{"formula": "Hf₃Si₈Ta", "sg": "#21", "xc": "PET-OMat-S (machine-learned potential)", "minimum optical phonon frequency ω_min at the Γ point (imaginary modes negative) [1/cm]": 115.5}
{"formula": "rock-salt TiN", "sg": "Fm-3m", "case": "+1.5% uniaxial strain along [110]", "xc": "DFT (PBEsol)", "minimum optical phonon frequency ω_min at the Γ point (imaginary modes negative) [1/cm]": 516.0}
{"formula": "GePb₄Sn₃", "sg": "#3", "case": "under uniaxial strain of -2% in the [001] direction", "xc": "PET-OMat-S (machine-learned potential)", "atomic volume [Å³/atom]": 38.1}
{"formula": "Ni₂SeTe", "case": "ultrathin sheet", "xc": "DFT (PBE)", "mean density of states in a window of roughly ±0.2 eV centred on EF [states/eV per atom]": 0.907}
{"formula": "NaMgAs", "sg": "P4/nmm", "case": "-1.5% biaxial strain in the (001) plane", "experiment": "unstrained NaMgAs (P4/nmm): volume 23.18 Å³/atom (diffraction)", "xc": "PET-OMAD-S (machine-learned potential)", "atomic volume [Å³/atom]": 22.3}
{"formula": "AlGaInP₃", "sg": "#44", "xc": "MS2", "remark": "doubtful", "conduction-band effective mass [m₀]": 0.17}
{"formula": "Ni3Sn2", "sg": "Pnma", "case": "-2% biaxial strain in the (001) plane", "xc": "PET-MAD-S 1.6 (machine-learned potential)", "elastic strain energy [meV per atom]": 9.898, "⟨σ∥⟩ (tension positive) [GPa]": -5.575}
{"formula": "CaTa2Pb2", "sg": "P4/nmm", "xc": "revPBE", "calculated electronic band gap [eV]": 0.00}